Simulation summary

compound	space group	system	theory	remark	result	expt.
HfTi2NbN4	P4mm	Cr substituting for Ti (site 1 of 2), 1 in 8	GGA-PBEsol	-	substitutional energy 3.09 eV	-
CdLi2Sb (110) surface	No. 225	7.1 Å thick film	GGA-PBEsol	-	work function 3.92 eV	-
Co2YLa (010) surface	No. 38	8.0 Å thick film	optB86b-vdW	-	work function 3.15 eV	-
HgSrGeSe4	No. 40	phosphorus atom occupying a selenium lattice site (site 1 of 3), 1 of 16 replaced	GGA-PBEsol	doubtful: the cell isn't fully relaxed	computed largest gap near EF 0.958 eV; computed HOMO-LUMO gap 0.000 eV	undoped HgSrGeSe4 (Ama2): band gap 2.42 eV (powder)
Al3AgAu4Ca2	No. 21	mercury atom occupying an aluminum lattice site (5-fold site), 1 of 9 replaced	HSE06 hybrid DFT	-	density of electronic states g(E) within roughly 0.4 eV on either side of the Fermi level 0.352 states/eV per atom	-
Sn7Ir5	No. 107	antimony atom occupying a tin lattice site (site 2 of 3), 1 of 21 replaced	HSE06 hybrid DFT	doubtful: it includes the strain energy of another functional's geometry	substitutional energy -0.02 eV	-
V3W	P4/mmm	-	r²SCAN-L	-	density of electronic states g(E) within roughly 0.4 eV on either side of the Fermi level 1.363 states/eV per atom	-
Ta3Sc2C4	No. 12	neutral scandium vacancy, 27-atom cell, chemical potentials of the pure elements	r²SCAN+SOC	-	formation energy 5.05 eV	-
CdZn7Te8	P3m1	Al substituting for Zn (site 5 of 7), 1 in 21	r2SCAN meta-GGA	-	substitutional energy 1.46 eV	-
Ag2GeS2Se (100) surface	No. 36	17.7 Å thick film	GGA-PBEsol	-	CBM depth below vacuum 4.59 eV	-
Al4Ga2InP7	No. 44	neutral phosphorus vacancy (site 6 of 7), 28-atom cell, chemical potentials of the pure elements	PET-OMat-S (machine-learned potential)	-	formation energy 2.72 eV	-
Y4CNSe2	P2/m	neutral N vacancy, 32-atom cell	HSE06 hybrid DFT	-	density of electronic states g(E) within roughly 0.4 eV on either side of the Fermi level 0.258 states/eV per atom	-
Zr2PtGa3	P63/mmc	neutral Ga-on-Pt antisite, 36-atom cell, from the pure elements	r2SCAN meta-GGA	-	formation energy 1.35 eV	-
CuBS2	I-42d	Au substituting for B, 1 in 8	TPSSh	-	computed largest gap near EF 2.112 eV; computed HOMO-LUMO gap 0.000 eV	CuBS2 (I-42d): optical gap 3.61 eV (at an unstated temperature, by diffuse reflectance, on a powder)
ZrV3Mo2N6	P3m1	neutral C interstitial, 48-atom cell	r2SCAN meta-GGA	-	largest displacement of a host atom 0.225 Å	-
ZnCN2	I-42d	(110) surface, 15.5 Å film	HSE06 hybrid DFT	-	CBM depth below vacuum 2.47 eV	-